compound  space group  system  method  calculated electronic band gap [eV]  experiment
rock-salt silver chloride  -  (1 1 0)-oriented surface, 9.6 Å thick film  HSE06 hybrid DFT  2.4  bulk AgCl (Fm-3m): band gap 3.0 eV
HfTiC  #160  -  DFT-LDA  0.0  -
ZrTiO₄ (zirconium titanate)  #119  -  DFT (PBE)  2.2  ZrTiO4 (alloy, Pbcn): band gap 3.65 eV (diffuse reflectance at room temperature)
alpha-germanium selenide  -  two-dimensional crystal, 4-layer  DFT-LDA  0.9  GeSe (Pnma): band gap 1.26 eV (nanostructure, 4 layers, diffuse reflectance)
MgCd2ZnS4  P3m1  -  HSE06@PBE  2.5  -
MgSbSe₃  #148  two-dimensional crystal, 3-layer  HSE06 hybrid DFT  1.7  -
ZrGeO₄ (zirconium germanate)  #88  (0 0 1)-oriented surface, 5.3 Å thick film  PBE+rVV10L  3.6  -
orthorhombic calcium chloride  #58  (0 1 0)-oriented surface, 16.0 Å thick film  HSE06@PBE  6.9  bulk CaCl2 (Pnnm): band gap 10.5 eV (single crystal, XPS and quantum yield)
LuAlB4  Cmmm  -  DFT-LDA  0.0  -
SrF2  -  (111) film, about 10 Å thick  DFT (PBEsol)  6.5  -
Pt₄SSe₄Te₃  #6  -  HSE06 hybrid DFT  0.0  -
PbSnTe₂  #123  (1 1 0)-oriented surface, 9.7 Å thick film  PW91  0.4  -
InGaO₃  #148  (0001)-oriented surface, 4.7 Å thick film  DFT (PBEsol)  1.4  bulk InGaO3 (β-Ga2O3 type, C2/m): band gap 3.3 eV (approximate)
YNbO₄ (yttrium niobate)  #4  (1 0 0)-oriented surface, 10.2 Å thick film  HSE06@PBE  4.7  bulk YNbO4 (monoclinic fergusonite, C2/c): band gap 4.55 eV (powder, UV-vis diffuse reflectance)
Li₂NbBiO₆  #148  -  HSE06@PBE  3.0  -
Sn₃GeSe₄  #221  -  DFT-LDA  0.0  -
Al7BSb4As4  Pm  -  r2SCAN meta-GGA  0.0  -
HfRh₃  #221  (1 1 1)-oriented surface, 4.5 Å thick film  DFT (PBEsol)  0.0  bulk HfRh3 (Cu3Au type, Pm-3m): band gap 0 eV (a metal, no gap)
Cd₂HgSTe₂  #44  -  PBE0@PBE  1.5  -
Ir (iridium)  -  (111) slab, approx. thickness 11 Å, Pd instead of the outermost Ir  vdW-DF  0.0  -
In₄Se₃S  #8  two-dimensional crystal, 2-layer  r²SCAN+rVV10  1.5  -
hexagonal cesium cadmium bromide  -  (10-10)-oriented surface, 6.6 Å thick film  HSE06@PBE  4.3  bulk CsCdBr3 (P63/mmc): optical gap 4.1 eV (experimental value quoted from earlier work)
W₃S₃TeSe₂  #8  -  HSE06@PBE  1.2  -
wurtzite silicon carbide  -  (10-10)-oriented surface, 10.7 Å thick hydrogen-passivated film  r2SCAN meta-GGA  3.1  bulk SiC (2H, P63mc): band gap 3.2 eV